Calculated properties

formula	symmetry	case	method	result	experiment
ordered IrPtGe<sub>0.5</sub>Si<sub>1.5</sub>	Pm	(001) plane strained biaxially by +2%, remaining dimensions unchanged	GGA-PBE	theoretical band gap 0.00 eV	-
Co2 O4 Si1	Fd-3m	alternating spin-up and spin-down (001) planes	GGA-PBE	magnetic moment per atom 0.00 μ_B/atom	-
Bi1 F1 S2 Sr1	-	free-standing 2D crystal	HSE06@PBE	VBM depth below vacuum 5.31 eV	-
KScTi2O6	Pmm2	-	SevenNet-l3i5 (machine-learned potential)	lowest Γ-point phonon frequency excluding acoustic modes (imaginary reported as negative) -59.05 cm-1	-
Co1 Pt1 Si1	F-43m	-	GGA-PBE	average DOS within approximately ±0.2 eV of the Fermi level 0.520 states/eV per atom; mean magnitude of the group velocity on the Fermi surface 5.574 10⁵ m/s; modulus of rigidity (Hill average) 72.84 GPa; isotropic Young's modulus in the Voigt–Reuss–Hill (VRH) scheme 194.9 GPa; elastic constant C<sub>11</sub> 344.3 GPa; elastic constant C<sub>12</sub> 128.5 GPa	-
Al1 As1 Au1 I1	R3m	-	SCAN	average electron effective mass 0.15 mₑ	-
ordered SrHf<sub>0.5</sub>Ti<sub>0.5</sub>O<sub>3</sub>	P4/mcc	-	MACE-MPA-0 (machine-learned potential)	lowest Γ-point phonon frequency excluding acoustic modes (imaginary reported as negative) -250.6 cm-1	-
zinc-blende HgTe	-	-	DFT-LDA	modulus of rigidity (Hill average) 12.26 GPa; isotropic Young's modulus in the Voigt–Reuss–Hill (VRH) scheme 34.34 GPa; E − E<sub>WZ</sub> -6.82 meV/atom; transverse wave speed c<sub>T</sub> in a polycrystalline solid 1.207 km/s; Debye temperature from elastic wave velocities 127.6 K	shear modulus = 14.7 GPa, Young's modulus = 39.4 GPa (290 K, Hill average from single-crystal stiffnesses), Debye temperature = 147.5 K (calorimetric, limit T to 0 K)